GGA-PBEsol run on CuAsP [No. 14] finished: volume = 17 Å³/atom
GGA-PBEsol run on Ti₈O₅N₃F₈ [No. 123] finished: volume = 11 Å³/atom
r²SCAN run on AlAsO₄ (aluminium arsenate) [No. 154] finished: volume = 14 Å³/atom; vs lab value: volume 13.63 Å³/atom (293 K, diffraction)
r²SCAN run on Rb₂Ba₂Mg₇Ga₄F₂₄ [No. 164] finished: volume = 13 Å³/atom
r²SCAN run on PtGe₂P₂ [No. 14] finished: volume = 18 Å³/atom
GGA-PBEsol run on Zn₂HfTiN₄ [No. 7] finished: volume = 11 Å³/atom
r2SCAN+rVV10 run on GaSi₂Se [No. 156] finished: volume = 22 Å³/atom
r²SCAN run on HfZr2N4 [Imma] finished: volume = 13 Å³/atom
r2SCAN+rVV10 run on As₂O₂S [No. 1] finished: volume = 19 Å³/atom
r²SCAN run on CoRuBe₈AlSi [No. 160] finished: volume = 9 Å³/atom
r2SCAN+rVV10 run on Rb₂PtAs₂ [No. 63] finished: volume = 29 Å³/atom
GGA-PBEsol run on Ta₂Nb₄InSn [No. 47] finished: volume = 18 Å³/atom
r²SCAN run on CdZn3S4 [P-43m] finished: volume = 21 Å³/atom
r²SCAN run on BeWN₂ [No. 160] finished: volume = 9 Å³/atom
r²SCAN run on Ti2VN3 [P-3m1] finished: volume = 9 Å³/atom
optB86b-vdW run on LaBi₂Te₄I [No. 160] finished: volume = 38 Å³/atom
GGA-PBEsol run on LiTiZn₂ [No. 225] finished: volume = 14 Å³/atom
r²SCAN run on Li₃Pd₂Tl₄ [No. 164] finished: volume = 19 Å³/atom